First-principles data

rVV10 predicts that C10H8I2N2Ni (C2/c) (with the lattice vectors of C10H8I2N2Pt) (remark: doubtful) has a hole mass (harmonic mean over directions) of 5.924 m_e. r2SCAN predicts that Y3PdNiCuSi3 (P-6) (biaxially strained by -1.2% in the (0001) plane) has a strain normal to the (0001) plane of 1.179 %. LDA predicts that intermetallic Ba3Ag3AuIn2 (Cm) (under biaxial strain of +1% in the (100) plane, other dimensions fixed) has a theoretical band gap of 0.00 eV. r2SCAN+D3(BJ) predicts that C18H16O4S2 (P21/c) (at 2 gigapascals) (remark: doubtful: the cell isn't fully relaxed) has a hole mass (harmonic mean over directions) of 2.658 m_e. LDA predicts that chalcopyrite cadmium germanium phosphide (biaxially strained by +4.5% in the (001) plane) has a volume of 22.5 Å³ per atom. When unstrained CdGeP2 (I-42d) is measured, the volume is 22.15 Å³/atom (diffraction). PBEsol+SOC predicts that PrSeCl (P4/nmm) has a largest spin moment on one atom of 1.895 μB and a largest orbital moment on one atom, in size of 1.764 μB. HSE06 gives a sheet of In2Sb2STe5 (with the lattice vectors of Bi2Sb2STe5) an electron affinity of 4.97 eV. r2SCAN predicts that RbAgSiCl6 (P312) has a shear modulus (Hill average) of 4.81 GPa, a Young's modulus (Hill average) of 13.15 GPa, an elastic constant C11 of 30.85 GPa, an elastic constant C12 of 21.72 GPa and an elastic constant C13 of 10.76 GPa. r2SCAN predicts that intermetallic NpPt (Cmcm) (biaxially strained by +1% in the (001) plane) has a density of states within about 0.2 eV of the Fermi level of 0.917 states/eV per atom, a mean Fermi velocity of 3.786 10⁵ m/s, a spin polarisation near the Fermi level of 36.28 %, a largest spin moment on one atom of 3.678 μB, an energy relative to the unstrained cell of 1.269 meV/atom and a mean in-plane stress, positive in tension of 0.887 GPa. PBEsol predicts that Co2PtCu4 (Imm2) has a density of 11.46 g/cm³, a mean distance to the nearest neighbour of 2.493 Å, a lattice constant a of 2.580 Å, a lattice constant b of 3.572 Å, a lattice constant c of 17.83 Å and a mean distance from the Cu site to its 12 nearest neighbours of 2.543 Å. rMS-RPBEl gives Hf4AlC2As (P-6m2) a theoretical band gap of 0.00 eV. HSE06 predicts that Cd6BeS3Te4 (R3m) (at 8 GPa) has a theoretical smallest direct gap of 1.004 eV. LAK predicts that Zr2PbP (zirconium lead phosphide) (P63/mmc) (biaxially strained by -1.5% in the (10-10) plane) (remark: doubtful: the average over energy may be far from the value at the Fermi level itself, and can even change the other way) has a density of states within about 0.2 eV of the Fermi level of 0.682 states/eV per atom. HSE06 predicts that Al6BAs7 (R3m) has a theoretical smallest direct gap of 1.088 eV. r2SCAN+D3(BJ) gives C6H6N2OS2 (P21) a volume of 11.2 Å³ per atom. Experimentally, it has a volume of 11.79 Å³/atom (203 K, diffraction). DD-r2SCANH predicts that Rb2MnCl6 (Fm-3m) (spins parallel) has a largest spin moment on one atom of 3.391 μB. HSEsol predicts that SnSi2 (tin silicide) (P3m1) has a theoretical band gap of 0.19 eV. r2SCAN predicts that YSc2Te3 (P-3m1) has a density of states within about 0.2 eV of the Fermi level of 0.687 states/eV per atom. HISS predicts that CaSn2S3 (P-3m1) has a theoretical band gap of 1.06 eV. vdW-DF-cx predicts that intermetallic Fe3Pd5 (Cmmm) (spin polarisation off) (remark: doubtful: it includes the strain energy of another functional's geometry) has an energy relative to the ferromagnetic start of 909.1 meV per Fe atom. HSE06 predicts that Cs2SnCl5Br (I4mm) (with the lattice vectors of Cs2GeCl5Br) (remark: doubtful) has a hole mass (harmonic mean over directions) of 1.478 m_e. ωB97X gives B7Bi3As2Sb2 (R3m) (remark: doubtful: the k-mesh, or the interpolation on it, may be too coarse) a theoretical band gap of 9.15 eV. HSE06 gives BaRu2SnO6 (P4/mmm) a density of states within about 0.2 eV of the Fermi level of 0.127 states/eV per atom, a spin polarisation near the Fermi level of -97.87 % and a largest spin moment on one atom of 1.368 μB. r2SCAN gives Cs2AgSiBr5Cl (I4mm) an elastic constant C33 of 32.65 GPa, an elastic constant C44 of 12.94 GPa, a Poisson's ratio (Hill average) of 0.289, a longitudinal speed of sound in a polycrystal of 3.075 km/s, a transverse speed of sound in a polycrystal of 1.674 km/s and an elastic Debye temperature of 177.3 K.